Calculations on a L12-ordered Au3Cu(311) slab (7.2 Å thick layer) with WC yield a density of states within about 0.2 eV of the Fermi level of 0.264 states/eV per atom.
With DFT-r2SCAN, we obtain for Mn5Si3-type Zr5Si3 (P63/mcm) a density of states within about 0.4 eV of the Fermi level of 0.477 states/eV per atom.
Calculations on SrAgCrTe3 (P21/m) with r2SCAN+rVV10 yield a volume of 27.2 Å³ per atom.
With PBEsol+DMFT, we obtain for a Mn substitutional on Ni (site 2 of 2) in tetragonal CoPt4Ni2Cu (P4mm, #99) (Mn doping level: 25%) a largest lasting moment of a d shell in the paramagnet of 3.662 μB and a largest instantaneous moment of a d shell of 3.816 μB.
With DFT-PBEsol, we obtain for an orthorhombic Hf4TiC2N3(010) slab (Immm, #71) (9.0 Å thick layer) a density of states within about 0.2 eV of the Fermi level of 0.239 states/eV per atom.
With HISS, we obtain for an orthorhombic Zr2TaGe6(001) slab (C222, #21) (13.9 Å thick layer) (remark: doubtful: it includes the strain energy of another functional's geometry) a surface energy of 1.77 J/m².
Calculations on an Al substitutional on B in trigonal Ba2BO3Br (P-3m1, #164) (1/6 substitution) with AM05 yield a calculated widest gap near the Fermi level of 3.493 eV and a calculated gap between filled and empty levels of 3.493 eV.
With M05-2X, we obtain for monoclinic Ag4HgGe2S7 (Cc, #9) a calculated widest gap near the Fermi level of 4.045 eV and a calculated gap between filled and empty levels of 4.045 eV.
Calculations on an atomically thin sheet of monoclinic MgGeO3 (P21/m, #11) (thickness of 2 layers) with DFT (LDA) yield a calculated band gap of 3.48 eV. In the lab, bulk MgGeO3 (Pbca) shows an optical gap of 5.68 eV (polycrystal, 295 K, diffuse reflectance).
With BLYP, we obtain for an orthorhombic CsCaBr3(100) slab (Cmcm, #63) (8.6 Å thick layer) an electron affinity of 1.73 eV.
With r2SCAN+D3(BJ), we obtain for a tetragonal Nb3Ag2(110) slab (I4/mmm, #139) (7.1 Å thick layer) a calculated band gap of 0.00 eV.
With DFT-r2SCAN, we obtain for a neutral La vacancy (next to 3 S and 3 Se) in trigonal La3Se2S (P-3m1, #164) (24-atom supercell) a density of states within about 0.4 eV of the Fermi level of 0.509 states/eV per atom.
With DFT-r2SCAN, we obtain for NiRh2S4 (Fd-3m) a volume of 16.1 Å³ per atom.
Calculations on the (100) surface of Ag2SnS2Te (Cmc21) (6.1 Å film) with HISS yield a calculated band gap of 2.65 eV.
Calculations on a neutral S vacancy (site 4 of 4) in Hf2PtS4Se2 (P3m1) (36-atom cell) with TASK yield a net spin moment of the cell of 2 μB and a largest spin moment on one atom of 0.297 μB.
Calculations on an In substitutional on Al in tetragonal NaMg2AlS4 (I-42m, #121) (1/8 substitution) with DFT-PBEsol yield a substitution energy of 1.49 eV.
With DFT-PBEsol, we obtain for a La substitutional on Ba in orthorhombic BaY2O4 (Cmcm, #63) (1/4 substitution) a substitution energy of -0.31 eV.
Calculations on an As substitutional on O in NiAs-type BaO (P63/mmc, #194) (1/24 substitution) with PBEsol0 yield a calculated widest gap near the Fermi level of 2.007 eV, a calculated gap between filled and empty levels of 2.007 eV, a net spin moment of the cell of 1 μB and a largest spin moment on one atom of 0.587 μB. As measured, undoped BaO (rocksalt, Fm-3m) has a band gap of 4.0 eV.
With DFT-PBEsol, we obtain for monoclinic MgY2HfO6 (P21/c, #14) a mean electron mass of 1.13 electron masses.
Calculations on monoclinic Hf2TaSe4Te2 (C2/m, #12) with SCAN+rVV10 yield a density of states within about 0.2 eV of the Fermi level of 0.344 states/eV per atom.
Calculations on MgCdTe2 (Cm) with DFT-HSE06 yield a volume of 34.5 Å³ per atom.
With DFT-PBEsol, we obtain for hexagonal Ti4AuC2As (P-6m2, #187) a density of states within about 0.2 eV of the Fermi level of 0.695 states/eV per atom, a shear modulus (Hill average) of 49.34 GPa, a Young's modulus (Hill average) of 135.4 GPa, an elastic constant C11 of 223.2 GPa, an elastic constant C12 of 172.8 GPa and an elastic constant C13 of 125.8 GPa.
Calculations on orthorhombic FeCoPd2AsP (I212121, #24) with AM05 (remark: doubtful: it includes the strain energy of another functional's geometry) yield an energy of mixing from FeCoPd2P2 and FeCoPd2As2 in the P-4m2 structure of -1.364 meV/atom.
With r2SCAN+SOC, we obtain for an Ag substitutional on Cd in monoclinic Cd2Si2PAs3 (C2, #5) (1/8 substitution) a calculated widest gap near the Fermi level of 1.276 eV and a calculated gap between filled and empty levels of 0.000 eV.